{"compound": "antifluorite Mg₂Sn", "method": "PET-OMAD-S (machine-learned potential)", "longitudinal speed of sound in a polycrystal [km/s]": 4.450, "transverse speed of sound in a polycrystal [km/s]": 2.441, "elastic Debye temperature [K]": 275.3, "lab value": "Debye temperature = 340 K (from elastic constants, from measured elastic constants)"}
{"compound": "vanadium indium arsenide VInAs", "space_group": "No. 5", "method": "PBEsol", "lattice constant a [Å]": 4.695, "lattice constant b [Å]": 10.10, "lattice constant c [Å]": 6.672, "density [g/cm³]": 7.582, "mean distance to the nearest neighbour [Å]": 2.566, "β of the conventional cell [°]": 91.05}
{"compound": "InBP2", "space_group": "R3m", "method": "PET-OMat-S (machine-learned potential)", "remark": "without LO-TO splitting", "highest zone-center phonon frequency [cm⁻¹]": 703}
{"compound": "tungsten molybdenum carbide WMo₃C₄", "space_group": "No. 194", "system": "under biaxial strain of -1.2% in the (0001) plane", "method": "r2SCAN", "volume [Å³ per atom]": 10.3}